First-principles data

Formula & Symmetry & Case & Functional & Remark & Result & measured \\
\hline
Ga4AlP3As2 & R3m, rhombohedral & (10-10) in-plane biaxial strain of -3% & GFN1-xTB (tight binding) & - & energy relative to the unstrained cell 16.96 meV/atom; mean in-plane stress, positive in tension -4.148 GPa & - \\
Rb2MnF4 & I4/mmm & - & r2SCAN meta-GGA & not the ground state & net moment 0.71 μB/atom & - \\
chalcopyrite zinc germanium diarsenide & I-42d, tetragonal & (110) in-plane biaxial strain of +1.2% & r2SCAN+D3(BJ) & - & volume 22.6 Å³/atom & unstrained ZnGeAs2 (I-42d): volume = 22.40 Å³/atom (diffraction) \\
Ca2SrBr6 & P-62m & - & PET-MAD-S 1.6 (machine-learned potential) & - & energy of formation -2.39 eV/atom & - \\
TaNbAsP & Imm2, orthorhombic & - & rSCAN & - & energy of formation -0.90 eV/atom & - \\
tellurium(IV) oxide (TeO2) & C2, monoclinic & pressure: 1.5 GPa & DD-r2SCANH & - & calculated band gap 4.38 eV & TeO2 (α, P41212) at ambient pressure: optical gap = 3.75 eV \\
RhPdCuAl & F-43m, cubic & (111) in-plane biaxial strain of +1% & r2SCAN+D3(BJ) & - & density of states within about 0.2 eV of the Fermi level 0.256 states/eV per atom; mean Fermi velocity 6.776 10⁵ m/s; energy relative to the unstrained cell 3.164 meV/atom; mean in-plane stress, positive in tension 3.825 GPa & - \\
ScY3Ag2 & P4/mmm, tetragonal & - & r2SCAN meta-GGA & doubtful & Drude plasma energy (along c) 1.895 eV & - \\
hexagonal yttrium(III) oxide & P-3m1, trigonal & applied [0001]–[11-20] shear of +3.6% & r2SCAN meta-GGA & without LO-TO splitting & top optical phonon 513 cm-1 & unstrained Y2O3 (Ia-3): highest zone-centre phonon = 592 cm⁻¹ (powder, Raman) \\
Ba2CdCu & R3m, rhombohedral & at the lattice parameters of Ba2AgCu & DFT (PBEsol) & without LO-TO splitting & top optical phonon 164 cm-1 & - \\
SrZn2Ge2 & C2/m & - & MACE-MPA-0 (machine-learned potential) & doubtful & volume 20.8 Å³/atom & - \\
calcium zirconium oxide (CaZrO3) & R3c, rhombohedral & - & PBEsol0 & - & calculated band gap 6.84 eV & - \\
Zn2C & P63/mmc, hexagonal & - & DFT (PBEsol) & - & density of states within about 0.2 eV of the Fermi level 0.352 states/eV per atom; elastic constant C11 172.7 GPa; elastic constant C12 24.98 GPa; elastic constant C13 63.66 GPa; elastic constant C33 122.6 GPa; elastic constant C44 -11.73 GPa & - \\
InFeNAs & R3m, rhombohedral & - & HSE12s & - & net moment 1.01 μB/atom & - \\
LuWO4 & Cmmm & - & DFT (PBEsol) & - & density of states within about 0.2 eV of the Fermi level 0.469 states/eV per atom; shear modulus (Hill average) 75.83 GPa; Young's modulus (Hill average) 202.1 GPa; Poisson's ratio (Hill average) 0.333; longitudinal speed of sound in a polycrystal 5.668 km/s; transverse speed of sound in a polycrystal 2.839 km/s & - \\
HgZn4Te5 & R3m, rhombohedral & [1-100] axis strained by +3%, remaining dimensions unchanged & MACE-MPA-0 (machine-learned potential) & without LO-TO splitting & top optical phonon 173 cm-1 & - \\
RuPb2 & I4/mcm & at 1.5 GPa & r2SCAN meta-GGA & - & density of states within about 0.2 eV of the Fermi level 0.788 states/eV per atom & - \\
Rb4HCl3 & Cmmm, orthorhombic & pressure: 6 GPa & DFT (PBEsol) & without LO-TO splitting & top optical phonon 681 cm-1 & - \\
delafossite CuScO2 & R-3m & - & DFT (PBEsol) & - & highest zone-centre vibration of the computed cell 692.9 cm⁻¹ & - \\
BeZnSi2Bi4 & I-4, tetragonal & - & N12 & - & lowest optical phonon at the zone centre (negative if imaginary) 43.06 cm⁻¹ & - \\
Mg3ZnGe2O8 & R-3m, rhombohedral & - & r2SCAN meta-GGA & without LO-TO splitting & top optical phonon 768 cm-1 & - \\
Zn2Hg2Se3Te & P3m1, trigonal & - & r2SCAN+rVV10 & - & volume 27.0 Å³/atom & - \\
NiPtF6 & R-3, rhombohedral & - & r2SCANh & - & net moment 0.25 μB/atom & saturation moment per atom = 0.136 μB (LiSbF6 type, 4.2 K, magnetization vs 1/H) \\
Ga2AlAsS3 & Cm, monoclinic & - & r2SCAN+rVV10 & doubtful: it includes the strain energy of another functional's geometry & energy of formation -0.84 eV/atom & - \\